DFT-PBEsol run on AgScPt3O8 [R3m] finished: atomic volume = 12.4 Å³/atom
SevenNet-0 (machine-learned potential) run on Ca2Pd3Ge (calcium palladium germanide) [R-3m, rhombohedral] finished: atomic volume = 19.1 Å³/atom
DFT-PBEsol run on Ge5C7 [Cm, monoclinic], (010) plane strained biaxially by -1.5% finished: atomic volume = 12.0 Å³/atom
vdW-DF-cx run on ZrNb4C2N3 [R-3m, rhombohedral], at 5 GPa finished: atomic volume = 11.0 Å³/atom
MACE-MPA-0 (machine-learned potential) run on SrAl2SnO6 (strontium aluminum tin oxide) [P4/mmm, tetragonal] finished: atomic volume = 10.9 Å³/atom
MACE-MPA-0 (machine-learned potential) run on PtNi5Al2 intermetallic [R-3m, rhombohedral], at 6 GPa finished: atomic volume = 11.7 Å³/atom
MEAM (force field) run on MnFe2Ni intermetallic [C2/m, monoclinic], (001) plane strained biaxially by -1% finished: atomic volume = 11.7 Å³/atom
PET-OMat-S (machine-learned potential) run on A15 Mo3Ir, (110) plane strained biaxially by +0.75% finished: atomic volume = 15.6 Å³/atom
DFT-PBE run on Sc3Ga2N5 (scandium gallium nitride) [R-3m, rhombohedral] finished: atomic volume = 10.8 Å³/atom
PBE+D3(BJ) run on MoReSe4 (molybdenum rhenium selenide) [P-6m2, hexagonal] finished: atomic volume = 19.3 Å³/atom
PET-OMat-S+D3(BJ) (machine-learned potential) run on Mg4Te3Se [P-43m, cubic] finished: atomic volume = 31.1 Å³/atom
PET-OMAD-S (machine-learned potential) run on Hf2ZrNbO8 (hafnium zirconium niobium oxide) [Pmm2, orthorhombic], uniaxially strained by +1% along [100] finished: atomic volume = 10.8 Å³/atom
PET-OMAD-S (machine-learned potential) run on Sn5SSe4 [R-3m, rhombohedral], (0001) plane strained biaxially by +0.5% finished: atomic volume = 25.8 Å³/atom
DFT-PBEsol run on Lu4In4AlGaN10 [Pm, monoclinic] finished: atomic volume = 12.1 Å³/atom
PET-OMat-S (machine-learned potential) run on indium(III) nitride, (10-10) plane strained biaxially by -2% finished: atomic volume = 15.7 Å³/atom; vs measured: unstrained InN (P63mc): volume 15.39 Å³/atom (diffraction)
PET-OMat-S (machine-learned potential) run on Ce2Cl3Br3 [Pm] finished: atomic volume = 29.2 Å³/atom
DFT-PBE run on gallium antimonide finished: atomic volume = 30.0 Å³/atom
DFT-PBE run on tetragonal Nb5Ge3, (110) plane strained biaxially by -4.5% finished: atomic volume = 16.0 Å³/atom
DFT-r2SCAN run on C15 ScAl2 [Fd-3m, cubic], (001) plane strained biaxially by +4.5% finished: atomic volume = 19.3 Å³/atom
MACE-MPA-0+D3(BJ) (machine-learned potential) run on indium(III) fluoride [Pm-3m, cubic], (110) plane strained biaxially by -3% finished: atomic volume = 17.9 Å³/atom; vs measured: unstrained InF3 (R-3c): volume 15.19 Å³/atom (diffraction)
DFT-PBEsol run on Be2ZnCd3S6 (beryllium zinc cadmium sulfide) [P1, triclinic] finished: atomic volume = 19.7 Å³/atom
PET-OMAD-S (machine-learned potential) run on Sn5SeTe4 [C2/m] finished: atomic volume = 30.0 Å³/atom
DFT (LDA) run on CuGeO2 [P4/nmm, tetragonal] finished: atomic volume = 12.1 Å³/atom
DFT-PBEsol run on FeCoSi4 [R-3m], +1.2% uniaxial strain along [1-100] finished: atomic volume = 12.7 Å³/atom
PBE+U run on Mg8Gd3CuZn6 intermetallic [P-62m, hexagonal] finished: atomic volume = 20.5 Å³/atom
DFT-PBEsol run on HfZr2N3 (hafnium zirconium nitride) [C2/m, monoclinic], Immm atomic arrangement finished: atomic volume = 11.6 Å³/atom
PET-OMAD-S (machine-learned potential) run on CuAu-ordered copper gallium selenide finished: atomic volume = 21.5 Å³/atom; vs measured: CuGaSe2 (I-42d): volume 21.76 Å³/atom (293 K, diffraction)
DFT (LDA) run on anatase titania, (001) plane strained biaxially by +2% finished: atomic volume = 11.2 Å³/atom; vs measured: unstrained TiO2 (I41/amd): volume 11.36 Å³/atom (diffraction)
PET-OMat-S (machine-learned potential) run on Ba2F2ClI [P4mm, tetragonal], uniaxially strained by -0.5% along [110] finished: atomic volume = 28.6 Å³/atom
MACE-MPA-0 (machine-learned potential) run on Ta6C2N [P312, trigonal] finished: atomic volume = 13.8 Å³/atom
DFT (LDA) run on ScGe2SbS5 [P3m1] finished: atomic volume = 20.0 Å³/atom
vdW-DF-C09 run on magnesium chromite [Cmc2_1, orthorhombic] finished: atomic volume = 9.2 Å³/atom; vs measured: MgCr2O4 (Fd-3m): volume 10.32 Å³/atom (293 K, diffraction)